First-principles data

crystal & space group & system & functional & result & experiment \\
\hline
Mg3La3RuPd2 & P-62m & - & r2SCAN meta-GGA & calculated band gap 0.0 eV & - \\
Cs3TeO4F & I4/mcm & - & GGA-PBEsol & shear modulus (Hill average) 12.29 GPa; Young's modulus (Hill average) 31.32 GPa; elastic constant C11 35.39 GPa; elastic constant C12 12.90 GPa; elastic constant C13 18.57 GPa & - \\
Ti2V4MoWGe4 & Cm & on the lattice of Ti2V4MoWSi4 & r2SCAN meta-GGA & density of states within about 0.4 eV of the Fermi level 0.630 states/eV per atom & - \\
LiNaBi2Te4 & P2/m & - & DSH & calculated band gap 1.6 eV & - \\
AuCu I & - & +0.8% uniaxial deformation along [110] & HSEsol & calculated band gap 0.0 eV & - \\
Nb2P & Pnma & - & rev-vdW-DF2 & density of states within about 0.4 eV of the Fermi level 0.607 states/eV per atom & - \\
cotunnite-type CaH2 & Pnma & - & HSE06 hybrid DFT & calculated band gap 4.1 eV & - \\
Ba4BiO6 & R-3c & - & MACE-MPA-0 (machine-learned potential) & bulk modulus 67 GPa & - \\
C38H22 & P21/c & at a pressure of 2 GPa & HSE06+D3 & mean electron effective mass 2.63 electron masses & - \\
BaGa2B2O7 & R32 & - & WC & calculated band gap 3.6 eV & - \\
Ni & R-3m & - & HSE12s & density of states within about 0.2 eV of the Fermi level 0.251 states/eV per atom; spin polarisation near the Fermi level -7.04 %; largest spin moment on one atom 1.238 μB & Ni (Fm-3m): ordered moment = 0.6 μB (for Ni, reduced to saturation at 0 K) \\
RhCoNi2Cu2 & Cm & - & r2SCAN meta-GGA & density of states within about 0.2 eV of the Fermi level 0.837 states/eV per atom; spin polarisation near the Fermi level -57.19 %; largest spin moment on one atom 2.050 μB & - \\